Computed values

2H-silicon carbide [No. 186] by evGW0 => calculated band gap 3.6 eV [lab value: band gap 3.3 eV (2H, indirect)]
KMg<sub>3</sub>Sn<sub>2</sub>Sb<sub>3</sub>O<sub>15</sub> [No. 147] by HSE06 => calculated band gap 4.4 eV
Hf<sub>2</sub>GeSeS<sub>4</sub> [No. 11] by r2SCAN => calculated band gap 0.7 eV
Sc<sub>4</sub>O<sub>3</sub>N<sub>2</sub> [No. 63] by HSE06 => calculated band gap 2.1 eV
Ga5Al3GeO14 [Cm] by r2SCAN => calculated band gap 3.6 eV
beta-gallium(II) sulfide by r2SCAN => calculated band gap 2.1 eV [lab value: band gap 2.58 eV (2H beta layered hexagonal, 300 K, optical absorption)]
Ca3Al2As4 [C2/c] by HSE06 => calculated band gap 1.7 eV
Ba<sub>6</sub>LaO<sub>7</sub> [No. 139] by SCAN => calculated band gap 0.0 eV